tetragonal LiZnP (P4/nmm, #129) by r²SCAN → computed minimum direct energy gap 1.20 eV
monoclinic Sr2Ti3O8 (C2/m, #12) by HSE06 → computed minimum direct energy gap 4.66 eV
rhombohedral Sn3(PO4)F3 (R3, #146) by HSE06 → computed minimum direct energy gap 4.77 eV; vs observed: optical gap = 4.31 eV (at room temperature, by diffuse reflectance, on a powder)
rhombohedral ordered Hg0.5Cd0.5S (R-3m, #166) by HSE06 → computed minimum direct energy gap 1.83 eV
P2SBr2 (P2/c) by HSE06 → computed minimum direct energy gap 3.01 eV
cubic BaIrTlH6 (F-43m, #216) by HSE06 → computed minimum direct energy gap 2.74 eV
monoclinic NaBePdBr5 (Pm, #6) by HSE06 → computed minimum direct energy gap 2.47 eV
monoclinic CaAlSiN3 (Cc, #9) by HSE06 → computed minimum direct energy gap 4.76 eV; vs observed: CaAlSiN3 (Cmc21): optical gap = 5.3 eV (powder, absorption edge, approximate, diffuse reflection)
delta-TaON by HSE06 → computed minimum direct energy gap 3.07 eV; vs observed: TaON (C2/m): smallest direct gap = 2.59 eV (powder, optical)
GaNH2 (P3m1) by HSE06 → computed minimum direct energy gap 2.91 eV
cubic InBr (Fm-3m, #225) by HSE06 → computed minimum direct energy gap 1.64 eV; vs observed: InBr (Cmcm): smallest direct gap = 2.33 eV (2 K, polarised reflection)
tetragonal Rb2AgSbCl6 (I4/m, #87) by HSE06 → computed minimum direct energy gap 3.40 eV